Calculated properties

| Crystal | Space group | System | Functional | Remark | E_vac − E_CBM [eV] | experiment |
|---|---|---|---|---|---|---|
| (0001) rhombohedral TbLiSe2 surface | R-3m | terminated by a half-occupied layer of Li, with Se beneath, from the bulk band edges | r2SCAN | 4f levels left out | 2.73 | - |
| (001) tetragonal AlCd2AgSe4 surface | I-42m | terminated by a half-occupied layer of Cd, with 2 Se beneath, from the bulk band edges | r2SCAN+rVV10 | - | 4.40 | - |
| (100) triclinic AgAs2F12 surface | P-1 | F-terminated, with 2 F beneath, from the bulk band edges | r2SCAN+rVV10 | - | 8.99 | - |
| (112) orthorhombic CdSO4 surface | Cmcm | O-terminated, with O and O beneath, from the bulk band edges | HSE06 | - | 3.99 | - |
| (10-110) rhombohedral MgCa4Te5 surface | R-3m | MgCa4Te5-terminated, with MgCa4Te5 beneath, from the bulk band edges | r2SCAN+rVV10 | - | 2.81 | - |
| Na2ZnV2O7 | P-421m | (001) surface, ending in 2 Na over 2 O, from the bulk band edges | r2SCAN | - | 2.10 | - |
| (0001) CdCl2-type NiO2 surface | - | O-terminated, with Ni beneath, from the bulk band edges | r2SCAN+U+rVV10 | - | 7.22 | - |
| MgCdZn2O4 | I-42m | (110) surface, ending in O over 2 Zn, from the bulk band edges | r2SCAN | - | 5.10 | - |
| (10-14) rhombohedral CdS surface | R3m | Cd-terminated, with Cd and S beneath, from the bulk band edges | HSE06 | - | 3.86 | CdS (P63mc): electron affinity = 4.8 eV (single crystal, photoemission) |
| (110) monoclinic Ca2Ge3O8 surface | C2/m | O-terminated, with O and CaGe beneath, from the bulk band edges | r2SCAN | - | 3.35 | - |
| (111) monoclinic V2Cu3O8 surface | P21/c | terminated by O (out of 3 O), with Cu, O, 2 O (out of 3 O) and V beneath, from the bulk band edges | r2SCAN | - | 6.41 | - |
| Zn2Sn2AsP3 | C2 | (110) surface, ending in half a plane of Zn over P, from the bulk band edges | r2SCAN | - | 4.16 | - |
| (10-1) monoclinic NdCsP4O12 surface | P21 | terminated by a half-occupied layer of O, with 2 O, a half-occupied layer of O and NdP beneath, from the bulk band edges | HSE06 | 4f levels left out | 1.90 | - |
| MgGaVO4 | Imma | (001) surface, ending in Ga over V2O4, from the bulk band edges | HSE06 | - | 2.61 | - |
| (110) tetragonal BeZn3Se4 surface | I-42m | Se-terminated, with 2 Zn beneath, from the bulk band edges | HSE06 | - | 3.30 | - |
| (010) orthorhombic SrCoAsO5H surface | P212121 | O-terminated, with H and 2 O beneath, from the bulk band edges | r2SCAN+U | - | 3.08 | - |
| (001) monoclinic RhCuSr3O6 surface | C2/c | O-terminated, with SrCu beneath, from the bulk band edges | r2SCAN | - | 3.55 | - |
| (001) monoclinic Si2NCl5 surface | P21/c | Cl-terminated, with Cl, Cl, Si and N beneath, from the bulk band edges | r2SCAN+rVV10 | - | 2.01 | - |
| Zn4Se3S | R3m | (11-20) surface, ending in Zn4Se3S over Zn4Se3S, from the bulk band edges | r2SCAN | - | 4.02 | - |
| (101) orthorhombic VNbO5 surface | Pnma | O-terminated, with 2 O and V beneath, from the bulk band edges | HSE06 | - | 6.91 | - |
| (11-20) rhombohedral Ge4Te3Se surface | R3m | terminated by a half-occupied layer of Te, with Ge beneath, from the bulk band edges | HSE06 | - | 4.12 | - |
| (001) orthorhombic Ti2BaO5 surface | Pnma | O-terminated, with Ba beneath, from the bulk band edges | HSE06 | - | 2.73 | - |
| (10-12) trigonal ZnCuYAs2 surface | P3m1 | As-terminated, with YCu beneath, from the bulk band edges | r2SCAN | - | 3.67 | - |
| (110) cubic GaCo4CuS8 surface | F-43m | terminated by a half-occupied layer of S, with CuCo2GaS4 beneath, from the bulk band edges | HSE06 | - | 5.15 | - |
| Cu2InGaTe4 | I-4 | (101) surface, ending in Cu over Te, from the bulk band edges | HSE06 | - | 3.92 | - |
| (101) orthorhombic Ti2Ag2P2S11 surface | Pnma | terminated by 2 S, with AgS3 beneath, from the bulk band edges | HSE06 | - | 4.58 | - |
| (110) cubic ZnHg3S4 surface | P-43m | HgZnS2-terminated, with S beneath, from the bulk band edges | HSE06 | - | 5.19 | - |
| (10-1) monoclinic CsOH·3H2O surface | P21/c | H-terminated, with CsH beneath, from the bulk band edges | HSE06 | - | 0.29 | - |
| C14H12CdN8S2 | P-1 | (011) surface, ending in S (out of CS) over C (out of CH), N (out of HN), Cd, HN, CH, H, CS and H, from the bulk band edges | r2SCAN+rVV10 | - | 4.54 | - |
| (201) orthorhombic VAg3Se2S2 surface | Cmm2 | terminated by 2 S, with V beneath, from the bulk band edges | HSE06 | - | 4.45 | - |
| (201) orthorhombic Ta2BaO6 surface | Pmma | terminated by a half-occupied layer of O, with TaO beneath, from the bulk band edges | HSE06 | - | 3.39 | - |
| beta-LaSc3(BO3)4 | R32 | (11-23) surface, ending in 2 O over B, half a plane of Sc, half a plane of O, half a plane of O, Sc, half a plane of B, O, half a plane of O and O, from the bulk band edges | r2SCAN | - | 1.76 | - |